First-principles data

| compound | symmetry | system | experiment | method | remark | volume [Å³/atom] |
|---|---|---|---|---|---|---|
| BiSbSe2Te | R3m, No. 160 | - | - | LDA | - | 27.8 |
| paraelectric lithium niobate | - | (11-20) plane strained biaxially by -0.5% | unstrained LiNbO3 (R-3c): volume 10.29 Å³/atom (diffraction) | PBEsol | - | 10.5 |
| MnFe2Ni9 | Cmmm, No. 65 | - | - | MACE-MPA-0 (machine-learned potential) | - | 11.2 |
| ZrSn3S8 | C2/m | -0.5% uniaxial strain along [010] | - | MACE-MPA-0+D3(BJ) (machine-learned potential) | - | 22.1 |
| Hg7SeSTe5 | Cm | - | - | LDA | - | 31.4 |
| Pd3Ni3GeSi2 | P-6 | - | - | r2SCAN | - | 12.8 |
| MgZnO2 | P3m1, No. 156 | - | - | PBE+D3 | - | 12.2 |
| Sb2SSeTe | R3m, No. 160 | (0001) plane strained biaxially by +1.5% | - | PBE+D3(BJ) | - | 27.2 |
| Ni2AsSb | P-6m2, No. 187 | - | - | PBEsol+SOC | - | 15.4 |
| Hg2SeTe | R3m | - | - | LDA | - | 31.0 |
| Li2FeTe2 | P-4m2 | +0.5% biaxial strain in the (001) plane | - | PBEsol | not the ground state | 24.6 |
| TaNbC2 | P-6, No. 174 | - | - | PBE | - | 12.2 |
| MgAu3 | Pm-3m, No. 221 | - | MgAu3 (Cmcm): volume 16.92 Å³/atom (diffraction) | PBEsol | - | 17.1 |
| ScGa3O6 | R3, No. 146 | - | - | PBEsol | - | 10.2 |
| PbSi7C4Ge4 | P3m1 | - | - | rev-vdW-DF2 | - | 15.8 |
| ScInAlN3 | Imm2, No. 44 | uniaxial strain ε = -1% along [100] | - | PET-OMat-S+D3(BJ) (machine-learned potential) | - | 10.7 |